How well do first-principles methods describe (NH4)2Cd3(SO4)3(OH)2·2H2O (Cmc21)?

Volume
- calculated, r²SCAN+rVV10: 9.57 Å³/atom
- expt.: 9.87 Å³/atom (296 K, diffraction)